compound	space group	experiment	functional	remark	E_form [eV per atom]
intermetallic Y2Ag2Cd3	C2/m	-	DFT-LDA	doubtful: it includes the strain energy of another functional's geometry	-0.33
SrRu2GeAs	Cm	-	r²SCAN	-	-0.67
intermetallic RePd7Pt	Imm2	-	PET-OMat-S (machine-learned potential)	-	-0.03
Ga4Al3As7	R3	-	DFT-LDA	doubtful: it includes the strain energy of another functional's geometry	-0.38
Sc3BiSeO5	P21/m	-	r²SCAN	-	-2.85
ordered In0.5Ga1.5NAs	R3m	-	BEEF-vdW	-	0.09
Ta2Ir3Co3	P-6m2	-	PET-OMat-S (machine-learned potential)	-	-0.44
barium lead sulfide (Ba3PbS4)	P4/mmm	-	r²SCAN	-	-1.98
CaPd4O8	R-3m	-	DFT-LDA	doubtful: it includes the strain energy of another functional's geometry	-1.05
Ga5N4P	I-4m2	-	MACE-MPA-0 (machine-learned potential)	-	-0.37
cubic perovskite GeTiO3	-	-	RPA@r2SCAN	-	-2.05
Al2Zr2TeSe	P4mm	-	DFT-LDA	-	-0.37
ZnSiO3	Pmma	ZnSiO3 (orthorhombic, Pbca): formation enthalpy = -1232 kJ/mol	SOGGA	doubtful: it includes the strain energy of another functional's geometry	-2.17
Cs2AlGaC4O12	P-1	-	HSE	-	-1.86
calcium cerium palladium arsenide (CaCePd2As2)	Pmma	-	PET-OMat-S (machine-learned potential)	-	-1.06
intermetallic CoAg5	Cmmm	-	DFT-LDA	not the ground state; doubtful: it includes the strain energy of another functional's geometry	0.31
RuCo2IrRh2Al6	Pmm2	-	r²SCAN	-	-0.88
Ni2Ag4Cu3Sn3	P3m1	-	DFT-LDA	doubtful: it includes the strain energy of another functional's geometry	0.11
strontium calcium nickel oxide (Sr2CaNi3O6)	Fmmm	-	PBE+U	-	-1.99
Mg2MnPN4	Fmm2	-	MACE-MPA-0 (machine-learned potential)	-	-0.68
cadmium aluminum oxide (CdAl2O4)	R3m	CdAl2O4 (Fd-3m): formation enthalpy = -1917 kJ/mol (298 K, Kubaschewski's thermochemical tables)	r2SCAN+D3(BJ)	-	-2.68
barium zinc bismuth antimonide (BaZnBiSb)	I4/mmm	-	DFT-LDA	-	-0.62
Zr2PtS2Se4	P3m1	-	MS-PBEl	doubtful: it includes the strain energy of another functional's geometry	-1.04
intermetallic WRhNi2	I4/mmm	-	r²SCAN	-	-0.07
B4N3Sb	Amm2	-	GGA-PBEsol	-	-0.16
LiNGeO	R-3	-	MACE-MPA-0 (machine-learned potential)	-	-0.50
ordered In0.25Ga0.5Al0.25P	I-4	-	HSE	-	-0.51
PtNi3Cu3Al	R3m	-	MACE-MPA-0 (machine-learned potential)	-	-0.16
ordered CaS0.8Se0.2	C2/m	-	r²SCAN	-	-2.43
Sb2SSeTe	C2/m	-	r2SCAN+D3(BJ)	-	-0.25
intermetallic MgErCu2	Fm-3m	-	r²SCAN	not the ground state	-0.20
intermetallic HfCrAu6	P4/mmm	-	DFT-LDA	not the ground state; doubtful: it includes the strain energy of another functional's geometry	-0.05